LDA predicts that tetragonal lanthanum dicarbide [I4/mmm] has an average volume per atom of 16.1 Å^3/atom. When LaC2 (I4/mmm) is measured, the volume is 16.95 Å³/atom (diffraction).
r2SCAN+D4 gives ferruccite (sodium fluoroborate) [Cmcm] an average volume per atom of 11.5 Å^3/atom. Experimentally, NaBF4 (Cmcm) has a volume of 12.11 Å³/atom (diffraction).
r2SCANh predicts that B1 ytterbium arsenide has an average volume per atom of 24.4 Å^3/atom. As measured, YbAs (Fm-3m) has a volume of 23.12 Å³/atom (diffraction).
HSE06 gives PtAs2 [Pa-3] an average volume per atom of 17.8 Å^3/atom. In experiments on it, the volume is 17.70 Å³/atom (diffraction).
PBE+U predicts that La4FeSb2S10 [Pbcm] has an average volume per atom of 22.9 Å^3/atom. When La4FeSb2S10 (Pbcm) is measured, the volume is 22.43 Å³/atom (293 K, diffraction).
HSE06+D3 predicts that Ba2TiO4 (barium orthotitanate) [P21/c] has an average volume per atom of 17.1 Å^3/atom. Experimentally, Ba2TiO4 (P21/c) has a volume of 17.65 Å³/atom (diffraction).
PBE0 gives 1T-ZrS2 [P-3m1] an average volume per atom of 25.8 Å^3/atom.
HSE06+D3 gives NbBr5 (niobium pentabromide) [P-1] an average volume per atom of 29.8 Å^3/atom. As measured, NbBr5 (P-1) has a volume of 30.28 Å³/atom (215 K, diffraction).
PBE gives L12 Rh3Th an average volume per atom of 17.6 Å^3/atom. Experiment gives it a volume of 17.82 Å³/atom (diffraction).
PBE+D3 predicts that CuCsS6 [P-1] has an average volume per atom of 24.9 Å^3/atom. Experimentally, it has a volume of 25.24 Å³/atom (diffraction).
vdW-DF3-opt2 gives spinel germanium nitride an average volume per atom of 10.1 Å^3/atom.
revTPSS predicts that C15 Pt2Tm has an average volume per atom of 17.9 Å^3/atom. As measured, Pt2Tm (Fd-3m) has a volume of 17.97 Å³/atom (diffraction).